DFT results

formula	space group	case	method	remark	average volume per atom [Å³ per atom]	experiment
Al2O3	P63/mmc	at 8 GPa	AM05	-	9	Al2O3 (R-3c) at ambient pressure: volume 8.50 Å³/atom (diffraction)
Ta2Si	I4/mcm	-	vdW-DF-C09	-	16	-
GeS	P4/nmm, #129	-	rVV10	-	21	GeS (Pnma): volume 20.48 Å³/atom (diffraction)
Rb2LiBi	Cmcm	-	HISS	-	42	-
PtPdAg4	Pmmm, #47	-	PBEsol	-	16	-
MgCd3Zn2Se6	P3m1, #156	+0.8% biaxial strain parallel to (11-20)	HSE06	-	27	-
Ba2CaWO6	C2/m	+1% uniaxial strain along [001]	PET-OMat-S (machine-learned potential)	-	16	unstrained Ba2CaWO6 (I4/m): volume 14.76 Å³/atom (diffraction)
TlIn4Cl2Br3	C2/m, #12	-	optB88-vdW	-	35	-
NbRuGe	P-6m2, #187	-	r2SCAN	-	15	-
La2Ir3Ga	R-3m	-	r2SCAN	-	19	-
SrC2	P42/mnm	-	optB88-vdW	-	21	SrC2 (I4/mmm): volume 19.09 Å³/atom (diffraction)
MgTaPt2	Pmm2, #25	-	EAM (force field)	doubtful	17	-
Cs2HfCl4Br2	C2/m	+3% biaxial strain in the (100) plane	optB88-vdW	-	33	-
Ge2SiC	P-4m2	-	SOGGA11	-	16	-
BaAuAlGe2	I4mm, #107	-	HSEsol+SOC	-	22	-
CuHg2AlTe4	I-42m	-	r2SCANh+SOC	-	31	-
KCd2InSe4	I-42m	-	r2SCAN+D3(BJ)-ATM	doubtful: it relaxed to a cell whose proportions differ from the given one's by over 8%	30	-
RbK2AgO2	I4/mmm, #139	-	PET-OMat-S (machine-learned potential)	-	24	-
CoSi	Pnma	-1.2% biaxial strain in the (001) plane	GFN1-xTB (tight binding)	doubtful: it relaxed to a cell whose proportions differ from the given one's by over 8%	12	-
rock-salt InAs	Fm-3m, #225	-	r2SCAN+D4	-	23	InAs (F-43m): volume 27.79 Å³/atom (diffraction)
CaPtAl	P-62m, #189	-	vdW-DF3-opt1	-	19	CaPtAl (Pnma): volume 19.82 Å³/atom (293 K, diffraction)
SrHgSi	P6_3/mmc, #194	uniaxial [0001] strain of +2.4%	r2SCAN	-	27	-
La2Co2O3S2	I4/mmm, #139	-	PBEsol	not the ground state	15	-
Mn2SnNi9	P-3m1	-	r2SCAN	-	12	-